Poisson's ratio, by material and method

beta-Y2Si2O7 (C2/m): expt.: 0.32 | calculated: r2SCAN 0.316; PBEsol 0.319; PBE 0.311
rock-salt ZrC: expt.: 0.2 (single crystal, 298 K) | calculated: LDA 0.212; PBE0 0.193; r2SCAN 0.201
anorthite (CaAl2Si2O8) (P-1): expt.: 0.303 (Ca-feldspar); 0.308 (anorthite); 0.29 (anorthite, 298 K, average over crystal directions) | calculated: r2SCAN 0.29
δ-AuSn: expt.: 0.3 (δ, bulk specimen, resonance) | calculated: PBEsol 0.381; HSE06 0.377; r2SCAN 0.378